DFT results

compound	symmetry	system	functional	remark	result	lab value
Pb2ZrSnO6	P4mm, No. 99	lattice fixed to that of Pb2TiSnO6	DFT-LDA	-	theoretical E_g 2.4 eV	-
rock-salt PbTe	Fm-3m, No. 225	-	PET-OMAD-S (machine-learned potential)	-	average volume per atom 33 Å³ per atom	volume = 33.90 Å³/atom (diffraction)
Pd2GeSi	P4mm	+1.5% shear strain between [110] and [001]	GGA-PBE	-	average DOS within approximately ±0.2 eV of the Fermi level 0.253 states/eV per atom; average electron speed at the Fermi level 7.310 10⁵ m/s; E(ε) − E(0) 0.671 meV/atom; shear stress component 0.915 GPa	-
MgTiCo6C2	P4/mmm, No. 123	uniaxial strain ∥ [100]: +2%	GGA-PBEsol	doubtful: the average over energy may be far from the value at the Fermi level itself, and can even change the other way	average DOS within approximately ±0.2 eV of the Fermi level 0.446 states/eV per atom	-